{"formula": "MgAl2H8", "sg": "P-3m1", "xc": "SCAN", "calculated minimum vertical band gap [eV]": 5.537}
{"formula": "InAl2As3", "sg": "I-4m2", "xc": "revPBE", "calculated minimum vertical band gap [eV]": 1.321}
{"formula": "Ge3C", "sg": "R3m", "case": "(11-20)-oriented surface, 7.3 Å film", "xc": "PBE", "remark": "doubtful: the gap is so narrow that the bands may be crossed or inverted", "calculated minimum vertical band gap [eV]": 0.148}
{"formula": "AlP", "case": "(110) film, about 12 Å thick", "xc": "PBE", "calculated minimum vertical band gap [eV]": 1.674}
{"formula": "InTe (indium(II) telluride)", "sg": "C2/m", "case": "(010)-oriented surface, 8.9 Å film", "xc": "HSEsol", "calculated minimum vertical band gap [eV]": 1.157, "lab value": "bulk InTe (tetragonal TlSe-type, I4/mcm): band gap 0.4 eV (77 K, scanning tunnelling spectroscopy)"}
{"formula": "AlInGa4P4As2", "sg": "Cm", "xc": "PBE", "calculated minimum vertical band gap [eV]": 1.296}
{"formula": "alpha-quartz SiO2", "sg": "P3121", "case": "(10-10) surface, 10.0 Å film", "xc": "HSE06", "calculated minimum vertical band gap [eV]": 5.612, "lab value": "bulk SiO2 (P42/mnm): optical gap 8.75 eV (single crystal, 290 K, optical absorption threshold)"}
{"formula": "HfSnS4", "sg": "Imma", "xc": "PBE", "calculated minimum vertical band gap [eV]": 0.351}
{"formula": "In2Te5 (diindium pentatelluride)", "sg": "I4/m", "xc": "PBEsol", "calculated minimum vertical band gap [eV]": 0.824}
{"formula": "beta-GaS", "sg": "P63/mmc", "case": "sheet, 2 layers", "xc": "PBE", "calculated minimum vertical band gap [eV]": 2.209, "lab value": "bulk GaS (hexagonal, P63/mmc): smallest direct gap 3.05 eV"}
{"formula": "Sb2Se2Te", "sg": "R3m", "case": "sheet, 2 layers", "xc": "PBEsol", "calculated minimum vertical band gap [eV]": 0.410}
{"formula": "β-BaZn2As2", "sg": "I4/mmm", "case": "(101)-oriented surface, 3.9 Å film", "xc": "PBEsol", "calculated minimum vertical band gap [eV]": 0.601}
{"formula": "CdHgZnTe3", "sg": "Imm2", "case": "(010)-oriented surface, 9.2 Å film", "xc": "HSE06@PBE", "calculated minimum vertical band gap [eV]": 1.719}
{"formula": "BiSeI (bismuth selenide iodide)", "sg": "Pnma", "case": "(010)-oriented surface, 6.3 Å film", "xc": "PBEsol", "calculated minimum vertical band gap [eV]": 1.324, "lab value": "BiSeI (Pnma): smallest direct gap 1.39 eV (film, room-temperature photoluminescence peak)"}
{"formula": "LaYGeI2", "sg": "R3m", "xc": "PBE+D3(BJ)", "calculated minimum vertical band gap [eV]": 0.405}
{"formula": "Ge2N2O", "sg": "Cmc21", "case": "(010) surface, 11.7 Å film", "xc": "HSE06@PBE", "calculated minimum vertical band gap [eV]": 2.999}
{"formula": "monoclinic HfO2", "sg": "P21/c", "case": "(010) surface, 7.8 Å film", "xc": "HSE06@PBE", "calculated minimum vertical band gap [eV]": 3.401, "lab value": "bulk HfO2 (monoclinic, P21/c): smallest direct gap 5.61 eV (powder, 300 K, diffuse reflectance)"}
{"formula": "GaAs (gallium monoarsenide)", "case": "film, in (110) orientation,, about 8 Å thick, with Sb for the outermost As", "xc": "HSE06@PBE", "calculated minimum vertical band gap [eV]": 1.578}
{"formula": "In2Ga2AlP5", "sg": "R3m", "xc": "revPBE+D3(BJ)", "calculated minimum vertical band gap [eV]": 1.001}
{"formula": "Ga2TeSe", "sg": "P63mc", "xc": "HSE06@PBE", "calculated minimum vertical band gap [eV]": 0.869, "lab value": "GaTe0.5Se0.5 (alloy, monoclinic, C2/m): band gap 1.8 eV (nanostructure, photoluminescence)"}
{"formula": "MgCd2O3", "sg": "P3m1", "case": "(11-20)-oriented surface, 8.7 Å film", "xc": "PBE", "calculated minimum vertical band gap [eV]": 0.995}
{"formula": "RbKCl2", "sg": "R-3m", "xc": "rSCAN", "calculated minimum vertical band gap [eV]": 5.710}
{"formula": "BiSbTe3", "sg": "P21/m", "case": "sheet, 1 layer", "xc": "PBEsol+D3", "calculated minimum vertical band gap [eV]": 1.097}
{"formula": "beta-gallium sesquioxide", "sg": "C2/m", "case": "(100)-oriented surface, 11.9 Å film", "xc": "GLLB-SC", "calculated minimum vertical band gap [eV]": 4.605, "lab value": "bulk Ga2O3 (β, C2/m): smallest direct gap 4.9 eV (ARPES)"}
{"formula": "2H-molybdenum(IV) telluride", "case": "2D sheet, 2 layers", "xc": "HSE06@PBE", "calculated minimum vertical band gap [eV]": 1.575, "lab value": "MoTe2 (P63/mmc): smallest direct gap 1.06 eV (roughly, as the A exciton's energy, at an unstated temperature, by spectroscopic ellipsometry, on exfoliated multilayer flakes)"}
{"formula": "GeBiSbTe4", "sg": "C2/m", "case": "sheet, 2 layers", "xc": "HSE06", "calculated minimum vertical band gap [eV]": 0.866, "lab value": "bulk GeBiSbTe4 (trigonal, R-3m): band gap 0.2 eV"}
{"formula": "ZnSiO3", "sg": "C2/m", "case": "(001) surface, 11.0 Å film", "xc": "PBE", "calculated minimum vertical band gap [eV]": 2.931}
{"formula": "beta-dimagnesium diphosphate", "sg": "C2/m", "case": "(110)-oriented surface, 10.0 Å film", "xc": "PBE", "calculated minimum vertical band gap [eV]": 5.001}
{"formula": "SnSe2 (stannic selenide)", "sg": "I-42d", "case": "(110)-oriented surface, 22.3 Å film", "xc": "PBE+D3(BJ)", "calculated minimum vertical band gap [eV]": 1.067, "lab value": "bulk SnSe2 (P-3m1): smallest direct gap 1.62 eV (optical measurement)"}
{"formula": "SnCSi", "sg": "P3m1", "case": "(11-20)-oriented surface, 7.3 Å film", "xc": "PBEsol", "calculated minimum vertical band gap [eV]": 0.314}
{"formula": "GeSiO4", "sg": "P21", "xc": "optB88-vdW", "calculated minimum vertical band gap [eV]": 3.857}
{"formula": "zinc-blende AlAs", "sg": "F-43m", "case": "(110) surface, 6.1 Å film", "xc": "HSE06", "calculated minimum vertical band gap [eV]": 1.199, "lab value": "bulk AlAs (F-43m): smallest direct gap 3.02 eV"}